We ran r²SCAN on MgB4C2N2 (No. 26) and found that its magnetization M is 0.00 μB per atom.
We ran r²SCAN on TaRbF6 (No. 148) and found that its ε_elec from r2SCAN is 2.12.
We ran r²SCAN on NiMnGe (No. 160) and found that its volumetric mass density is 7.43 g/cc, its formation energy ΔEcp relative to the most competing phases is 58 meV per atom, its energy of cohesion is 4.20 eV/atom and its Fermi-level density of states is 0.43 per eV per atom.
We ran GGA-PBE on Pd13Ga5 (C2/m) and found that its magnetization M is 0.00 μB per atom.
When CdLuCsS3 (No. 63) is calculated with r²SCAN, the volume is 28.2 Å³ per atom.
We ran r²SCANh on WCu2O4 (No. 42) and found that its computed Eg is 1.24 eV. Experiment gives WCu2O4 (P1) a band gap of 1.97 eV (powder, diffuse reflectance).
When HP2O2F3 (No. 4) is calculated with r²SCAN+D4, the volumetric mass density is 2.19 g/cc and the formation energy ΔEcp relative to the most competing phases is 79 meV per atom.
When MgVH4 (R-3m) (no spin) is calculated with GGA-PBE, the ΔHf is -0.14 eV/atom.
When SnNbSb (No. 69) is calculated with r²SCAN, the magnetization M is 0.00 μB per atom.
When ZrSnS4 (P2/m) is calculated with r²SCAN+rVV10, the magnetization M is 0.00 μB per atom.
We ran r²SCAN on Sn2Au7K4 (No. 166) and found that its volumetric mass density is 7.63 g/cc, its formation energy ΔEcp relative to the most competing phases is 12 meV per atom, its energy of cohesion is 2.97 eV/atom and its Fermi-level density of states is 0.29 per eV per atom.
When Sc6WO12 (R-3) is calculated with r²SCAN, the magnetization M is 0.00 μB per atom.
When MgTh2C2Cl2 (No. 166) is calculated with r²SCAN+rVV10, the ΔHf is -1.10 eV/atom.
When ZrNiBe2 (R-3m) is calculated with r²SCAN, the bulk modulus is 140 GPa.
When Mn3Sr2BaO9 (No. 123) is calculated with r²SCAN+U, the highest magnetic moment on any atom is 2.52 μB, the magnetization is 0.00 T and the energy advantage of parallel spin alignment over the best alternative arrangement is -37.1 meV per magnetic atom.
When CrAlNa2O4 (No. 26) is calculated with GGA-PBE, the ΔHf is -2.17 eV/atom.
When NbKAs2 (No. 122) is calculated with GGA-PBE, the magnetization M is 0.00 μB per atom.
We ran HSE on MgSb2O6 (P42/mnm) and found that its computed Eg is 3.20 eV. Experimentally, MgSb2O6 (P42/mnm) has a band gap of 4.05 eV (powder, UV-vis diffuse reflectance).
We ran GGA-PBE on BiTa (No. 129) and found that its magnetization M is 0.00 μB per atom.
When NiTeO3·H2O (No. 4) is calculated with r²SCAN+U, the highest magnetic moment on any atom is 1.70 μB, the magnetization is 0.00 T and the energy advantage of parallel spin alignment over the best alternative arrangement is -11 meV per magnetic atom.
When PrTlTe2 (No. 166) is calculated with r²SCAN+rVV10, the ΔHf is -1.26 eV/atom.
We ran r²SCAN on RePbO4Cl (No. 31) and found that its volumetric mass density is 6.71 g/cc, its formation energy ΔEcp relative to the most competing phases is -7 meV per atom and its energy of cohesion is 4.97 eV/atom.
When Re2Hf (No. 194) is calculated with GGA-PBEsol, the volume is 16.9 Å³ per atom.
We ran r²SCAN on AlF3 (No. 155) and found that its volumetric mass density is 3.51 g/cc, its formation energy ΔEcp relative to the most competing phases is 34 meV per atom and its energy of cohesion is 5.39 eV/atom. As measured, AlF3 (R-3c) has a cohesive energy of 2067.5 kJ/mol (298.15 K, enthalpy of atomisation at 298 K). As measured, AlF3 (trigonal, R-3c) has a density of 3.1 g/cm³.